{"compound": "RaBa3Ta2O9 (radium barium tantalum oxide)", "space_group": "P-3m1", "method": "HSE06", "calculated direct band gap [eV]": 4.69, "density [g/cc]": 7.31, "energy relative to competing phases [meV/atom]": 50}
{"compound": "SnP2Se2S4", "space_group": "P1", "method": "HSE06", "calculated direct band gap [eV]": 1.85}
{"compound": "Ba2MgCl6", "space_group": "Fm-3m", "method": "HSE06", "calculated direct band gap [eV]": 5.55}
{"compound": "SrAu2O4 (strontium gold oxide)", "space_group": "I4_1/a", "method": "HSE06", "calculated direct band gap [eV]": 3.27}
{"compound": "IrO2H", "space_group": "Pnnm", "method": "HSE06", "calculated direct band gap [eV]": 3.45}
{"compound": "RbKNb2O6 (rubidium potassium niobium oxide)", "space_group": "R3m", "method": "r2SCANh", "calculated direct band gap [eV]": 3.74, "density [g/cc]": 5.10, "energy relative to competing phases [meV/atom]": 20}
{"compound": "BeO", "space_group": "F-43m", "method": "r2SCANh", "calculated direct band gap [eV]": 9.52, "density [g/cc]": 3.06, "energy relative to competing phases [meV/atom]": 8, "expt.": "BeO (alpha, hexagonal, P63mc): density = 3 g/cm³; BeO (wurtzite, P63mc): band gap = 10.6 eV"}
{"compound": "Ba2TiOF6", "space_group": "Cc", "method": "HSE06", "calculated direct band gap [eV]": 6.01, "density [g/cc]": 4.81, "energy relative to competing phases [meV/atom]": 11}
{"compound": "Cd2SiTe4", "space_group": "I-4", "method": "HSE06", "calculated direct band gap [eV]": 1.84}
{"compound": "Li2(N3)Br", "space_group": "P-4m2", "method": "PBE", "calculated direct band gap [eV]": 4.29}
{"compound": "KBiO3 (potassium bismuth oxide)", "space_group": "R-3", "method": "PBE", "calculated direct band gap [eV]": 1.38}
{"compound": "LiCuF4 (lithium copper fluoride)", "space_group": "I4/mcm", "method": "HSE06", "calculated direct band gap [eV]": 3.74}